DFT results

tetragonal AuLaSb2 (space group P4/nmm) by DFT-r2SCAN → atomic volume 26.5 Å3/atom [expt.: volume = 25.66 Å³/atom (diffraction)]
TlMo3Se3 (space group P63/m) by DFT-r2SCAN → atomic volume 23.2 Å3/atom
orthorhombic aluminium molybdate by DFT-r2SCAN → atomic volume 15.2 Å3/atom
SrPd2Bi2 (space group P21/m) by r2SCAN+rVV10 → atomic volume 25.1 Å3/atom
Mo9Ni7P6 (space group P-1) by DFT-r2SCAN → atomic volume 12.6 Å3/atom
orthorhombic V3RuIn12O28 (space group Imm2) by DFT-r2SCAN → atomic volume 12.0 Å3/atom
orthorhombic Ag2BaTe2 (space group Pnma) by DFT-r2SCAN → atomic volume 30.4 Å3/atom
tetragonal ReSn7Zn8Cu8Ag8Se32 (space group I-4) by r2SCAN+rVV10 → atomic volume 24.1 Å3/atom
hexagonal Co5Si3 (space group P6_3/mcm) by DFT-r2SCAN → atomic volume 10.9 Å3/atom
monoclinic CdAg4Ge2S7 (space group Cc) by DFT-r2SCAN → atomic volume 22.7 Å3/atom [expt.: volume = 22.37 Å³/atom (diffraction)]
trigonal Mg2SrO3 (space group P-3m1) by DFT-r2SCAN → atomic volume 11.7 Å3/atom
YNi47Cu16 (space group I4/mmm) by DFT-r2SCAN → atomic volume 10.9 Å3/atom
monoclinic PbSi7N10 (space group Pc) by DFT-r2SCAN → atomic volume 11.9 Å3/atom
Co21Ga2B6 (space group Fm-3m) by DFT-r2SCAN → atomic volume 9.7 Å3/atom
hexagonal MoVSe2S2 (space group P-6m2) by r2SCAN+rVV10 → atomic volume 19.1 Å3/atom
orthorhombic AlLa (space group Cmcm) by DFT-r2SCAN → atomic volume 26.5 Å3/atom
HfZr (space group P4/mmm) by DFT-r2SCAN → atomic volume 22.9 Å3/atom
trigonal Al2PrSi2 (space group P-3m1) by DFT-r2SCAN → atomic volume 21.3 Å3/atom
rhombohedral ScSbTe3 (space group R3m) by r2SCAN+rVV10 → atomic volume 31.2 Å3/atom
monoclinic PdY3Si3 (space group C2/m) by DFT-r2SCAN → atomic volume 20.5 Å3/atom
In6WO12 (space group R-3) by DFT-r2SCAN → atomic volume 12.3 Å3/atom [expt.: volume = 12.19 Å³/atom (diffraction)]
orthorhombic AlHf3Ge5 (space group Amm2) by DFT-r2SCAN → atomic volume 17.7 Å3/atom
tetragonal Mo2VTi2 (space group I4/mmm) by DFT-r2SCAN → atomic volume 15.6 Å3/atom
Pt3Bi4Se2 (space group P31m) by r2SCAN+rVV10 → atomic volume 24.5 Å3/atom
rhombohedral SbSiTe3 (space group R-3) by r2SCAN+rVV10 → atomic volume 32.4 Å3/atom
monoclinic Ga2ZnGe3Te2 (space group C2) by DFT-r2SCAN → atomic volume 26.4 Å3/atom
tetragonal Ni4La2LiGe3 (space group P-4m2) by DFT-r2SCAN → atomic volume 16.9 Å3/atom
hexagonal PbRhEr (space group P-62m) by DFT-r2SCAN → atomic volume 21.3 Å3/atom
tetragonal Ca4N2S (space group I4_1/amd) by r2SCAN+rVV10 → atomic volume 20.3 Å3/atom
LuZnFeO4 (space group P2/m) by DFT-HSE06 → atomic volume 12.2 Å3/atom
rhombohedral Sc2N (space group R-3m) by DFT-r2SCAN → atomic volume 16.0 Å3/atom
Pr3Pt8Pb (space group R3m) by DFT-r2SCAN → atomic volume 19.6 Å3/atom